{"formula": "NiGe", "sg": "R-3m", "case": "(11-20) surface, 7.0 Å film", "xc": "SevenNet-0 (machine-learned potential)", "surface energy γ [J/m^2]": 0.70}
{"formula": "PtGeSe", "sg": "Pca2₁, no. 29", "lab value": "a = 6.015, b = 6.072, c = 5.992 Å (on the paper's own axes), density = 10.52 g/cm³ (orthorhombic, X-ray density)", "xc": "PBEsol", "lattice constant a [Å]": 6.012, "lattice constant b [Å]": 6.054, "c lattice constant [Å]": 5.987, "mass density [g/cc]": 10.57, "mean nearest-neighbour distance [Å]": 2.467, "shortest interatomic distance d_min [Å]": 2.463}